Simulation summary

Mg2PtPd (Fm-3m) by r2SCAN (remark: doubtful: it includes the strain energy of another functional's geometry) -> E_f -0.82 eV per atom
cadmium tin oxide CdSnO2 (P2_1/m), with the lattice vectors of MgSnO2 by r2SCAN+D3(BJ) -> theoretical E_g (direct) 1.395 eV
Ba2CaMn3O6 (Fmmm) by PBE+U -> E_f -2.35 eV per atom
WN (P63/mmc) by SevenNet-l3i5 (machine-learned potential) -> volume per atom 10.1 Å³ per atom [measured: WN (P-6m2): volume = 10.23 Å³/atom (diffraction)]